DFT results

We ran r2SCAN+rVV10 on Co3Rb2Se4 (Ibam, orthorhombic) and found that its largest site-resolved magnetic moment is 2.23 Bohr magnetons, its saturation magnetic polarisation Js is 0.00 T and its energy of the lowest non-ferromagnetic order relative to the ferromagnetic state is -150 meV per magnetic atom.

As measured, F3Fe (Fd-3m) has an ordered moment of 3.32 μB (for Fe, by neutron scattering). As measured, F3Fe (R-3c) has a saturation magnetisation of 0.00402 T (300 K, weak ferromagnetic moment). We ran DFT-r2SCAN on F3Fe (Cmcm, orthorhombic) and found that its largest site-resolved magnetic moment is 3.99 Bohr magnetons, its saturation magnetic polarisation Js is 0.00 T and its energy of the lowest non-ferromagnetic order relative to the ferromagnetic state is -76 meV per magnetic atom.

We ran DFT-PBE on NpRuZn (Imma) and found that its largest site-resolved magnetic moment is 3.16 Bohr magnetons, its saturation magnetic polarisation Js is 0.73 T, its modulus of the electron spin polarization P(EF) is 45 % and its energy of the lowest non-ferromagnetic order relative to the ferromagnetic state is 27 meV per magnetic atom.

We ran DFT-r2SCAN on IrLa2NiO6 (P2_1/c, monoclinic) and found that its largest site-resolved magnetic moment is 1.62 Bohr magnetons, its saturation magnetic polarisation Js is 0.28 T, its modulus of the electron spin polarization P(EF) is 98 % and its energy of the lowest non-ferromagnetic order relative to the ferromagnetic state is 8 meV per magnetic atom.

When CrF6Fe (P2_1/c, monoclinic) is calculated with DFT-HSE06, the largest site-resolved magnetic moment is 4.12 Bohr magnetons, the saturation magnetic polarisation Js is 0.00 T and the energy of the lowest non-ferromagnetic order relative to the ferromagnetic state is -58 meV per magnetic atom.

When F5FeNi (C2, monoclinic) is calculated with r2SCAN+U, the largest site-resolved magnetic moment is 3.99 Bohr magnetons, the saturation magnetic polarisation Js is 0.00 T and the energy of the lowest non-ferromagnetic order relative to the ferromagnetic state is -60 meV per magnetic atom.

We ran DFT-r2SCAN on As6Pd5Ti6 (Amm2, orthorhombic) and found that its largest site-resolved magnetic moment is 0.74 Bohr magnetons, its saturation magnetic polarisation Js is 0.00 T, its modulus of the electron spin polarization P(EF) is 0.0 % and its energy of the lowest non-ferromagnetic order relative to the ferromagnetic state is -27 meV per magnetic atom.

In the lab, Cl3Cr (R-3) shows an ordered moment of 2.86 μB (for Cr, at 5.5 K, by neutron diffraction, on a single crystal) and a saturation magnetisation of 0.39 T (BiI3 type). We ran r2SCAN+rVV10 on rhombohedral Cl3Cr (remark: the magnetic order is undecided) and found that its largest site-resolved magnetic moment is 2.70 Bohr magnetons, its saturation magnetic polarisation Js is 0.40 T and its energy of the lowest non-ferromagnetic order relative to the ferromagnetic state is 0.0 meV per magnetic atom.

When Cr6SiZn (Pm-3, cubic) is calculated with DFT-r2SCAN, the largest site-resolved magnetic moment is 2.32 Bohr magnetons, the saturation magnetic polarisation Js is 0.00 T, the modulus of the electron spin polarization P(EF) is 0.0 % and the energy of the lowest non-ferromagnetic order relative to the ferromagnetic state is -73 meV per magnetic atom.

We ran r2SCAN+rVV10 on FeLi2Te2 (Ibam, orthorhombic) and found that its largest site-resolved magnetic moment is 3.26 Bohr magnetons, its saturation magnetic polarisation Js is 0.00 T and its energy of the lowest non-ferromagnetic order relative to the ferromagnetic state is -54.1 meV per magnetic atom.

When scheelite-type KO4Os is calculated with DFT-r2SCAN, the largest site-resolved magnetic moment is 0.30 Bohr magnetons, the saturation magnetic polarisation Js is 0.00 T and the energy of the lowest non-ferromagnetic order relative to the ferromagnetic state is -14 meV per magnetic atom.

When ClCrS (F-43m, cubic) is calculated with r2SCAN+rVV10, the largest site-resolved magnetic moment is 2.79 Bohr magnetons, the saturation magnetic polarisation Js is 0.00 T and the energy of the lowest non-ferromagnetic order relative to the ferromagnetic state is -3.8 meV per magnetic atom.

We ran DFT-r2SCAN on FOPu (P4/nmm, tetragonal) and found that its largest site-resolved magnetic moment is 4.37 Bohr magnetons, its saturation magnetic polarisation Js is 0.00 T and its energy of the lowest non-ferromagnetic order relative to the ferromagnetic state is -60 meV per magnetic atom.

When Gd4O7Pd (C2/m, monoclinic) is calculated with DFT-r2SCAN, the largest site-resolved magnetic moment is 6.85 Bohr magnetons, the saturation magnetic polarisation Js is 0.00 T and the energy of the lowest non-ferromagnetic order relative to the ferromagnetic state is -4 meV per magnetic atom.

When Al2Gd6MgZn (Cmm2, orthorhombic) is calculated with DFT-PBE, the largest site-resolved magnetic moment is 7.47 Bohr magnetons, the saturation magnetic polarisation Js is 2.04 T, the modulus of the electron spin polarization P(EF) is 6 % and the energy of the lowest non-ferromagnetic order relative to the ferromagnetic state is 19 meV per magnetic atom.

When BaCu2Mn2Sb3 (P4mm, tetragonal) is calculated with DFT-r2SCAN, the largest site-resolved magnetic moment is 4.11 Bohr magnetons, the saturation magnetic polarisation Js is 0.00 T, the modulus of the electron spin polarization P(EF) is 0.0 % and the energy of the lowest non-ferromagnetic order relative to the ferromagnetic state is -166 meV per magnetic atom.

When BaNi2O4Sr (C2/m, monoclinic) is calculated with DFT-r2SCAN, the largest site-resolved magnetic moment is 1.21 Bohr magnetons, the saturation magnetic polarisation Js is 0.00 T and the energy of the lowest non-ferromagnetic order relative to the ferromagnetic state is -313 meV per magnetic atom.

When O8RuV3 (C2/m, monoclinic) is calculated with r2SCAN+U, the largest site-resolved magnetic moment is 1.06 Bohr magnetons, the saturation magnetic polarisation Js is 0.48 T and the energy of the lowest non-ferromagnetic order relative to the ferromagnetic state is 2 meV per magnetic atom.

When HfO6Ra2W (P4/mbm, tetragonal) is calculated with r2SCAN+U, the largest site-resolved magnetic moment is 0.89 Bohr magnetons, the saturation magnetic polarisation Js is 0.00 T and the energy of the lowest non-ferromagnetic order relative to the ferromagnetic state is -86.7 meV per magnetic atom.

We ran DFT-r2SCAN on Sr4CuO5 (P21/m) and found that its largest site-resolved magnetic moment is 0.55 Bohr magnetons, its saturation magnetic polarisation Js is 0.00 T and its energy of the lowest non-ferromagnetic order relative to the ferromagnetic state is -117 meV per magnetic atom.

We ran r2SCAN+rVV10 on La3MnSb5 (P6_3/mcm, hexagonal) and found that its largest site-resolved magnetic moment is 3.98 Bohr magnetons, its saturation magnetic polarisation Js is 0.18 T, its modulus of the electron spin polarization P(EF) is 34 % and its energy of the lowest non-ferromagnetic order relative to the ferromagnetic state is 15 meV per magnetic atom.

When FeNaS2 (P1, triclinic) is calculated with DFT-r2SCAN, the largest site-resolved magnetic moment is 3.53 Bohr magnetons and the saturation magnetic polarisation Js is 0.00 T.

When Co2FeMn (Fm-3m, cubic) is calculated with DFT-PBE, the largest site-resolved magnetic moment is 2.93 Bohr magnetons, the saturation magnetic polarisation Js is 2.24 T, the modulus of the electron spin polarization P(EF) is 63 % and the energy of the lowest non-ferromagnetic order relative to the ferromagnetic state is 175 meV per magnetic atom.

We ran DFT-PBE on Cr2NaS4 (C2/m, monoclinic) and found that its largest site-resolved magnetic moment is 2.20 Bohr magnetons, its saturation magnetic polarisation Js is 0.00 T, its modulus of the electron spin polarization P(EF) is 0.0 % and its energy of the lowest non-ferromagnetic order relative to the ferromagnetic state is -24 meV per magnetic atom.

When Cl15Eu8F (P2_1/m, monoclinic) is calculated with r2SCAN+rVV10 (remark: the magnetic order is undecided), the largest site-resolved magnetic moment is 6.88 Bohr magnetons and the saturation magnetic polarisation Js is 1.15 T.

When Cs11Ni9O20 (P1, triclinic) is calculated with DFT-r2SCAN (remark: the magnetic order is undecided), the largest site-resolved magnetic moment is 2.09 Bohr magnetons, the saturation magnetic polarisation Js is 0.05 T and the energy of the lowest non-ferromagnetic order relative to the ferromagnetic state is 0.0 meV per magnetic atom.

When Na2NbO6Os (C2/m, monoclinic) is calculated with DFT-r2SCAN, the largest site-resolved magnetic moment is 1.10 Bohr magnetons, the saturation magnetic polarisation Js is 0.00 T, the modulus of the electron spin polarization P(EF) is 0.0 % and the energy of the lowest non-ferromagnetic order relative to the ferromagnetic state is -190 meV per magnetic atom.

We ran DFT-r2SCAN on EuF6LaRb (P-62c, hexagonal) (remark: the magnetic order is undecided) and found that its largest site-resolved magnetic moment is 6.75 Bohr magnetons, its saturation magnetic polarisation Js is 0.58 T and its energy of the lowest non-ferromagnetic order relative to the ferromagnetic state is 0.0 meV per magnetic atom.

When F10Gd3Na (R3m, rhombohedral) is calculated with DFT-PBE, the largest site-resolved magnetic moment is 6.82 Bohr magnetons, the saturation magnetic polarisation Js is 1.29 T and the energy of the lowest non-ferromagnetic order relative to the ferromagnetic state is 0.0 meV per magnetic atom.

When NaP2S6V (P2/c, monoclinic) is calculated with DFT-r2SCAN, the largest site-resolved magnetic moment is 1.64 Bohr magnetons, the saturation magnetic polarisation Js is 0.00 T and the energy of the lowest non-ferromagnetic order relative to the ferromagnetic state is -64 meV per magnetic atom.

When Cs2Sb2V (Ibam, orthorhombic) is calculated with r2SCAN+rVV10, the largest site-resolved magnetic moment is 1.76 Bohr magnetons, the saturation magnetic polarisation Js is 0.00 T and the energy of the lowest non-ferromagnetic order relative to the ferromagnetic state is -1 meV per magnetic atom.

We ran DFT-r2SCAN on F4HV (C2/m, monoclinic) and found that its largest site-resolved magnetic moment is 1.52 Bohr magnetons, its saturation magnetic polarisation Js is 0.00 T and its energy of the lowest non-ferromagnetic order relative to the ferromagnetic state is -78.8 meV per magnetic atom.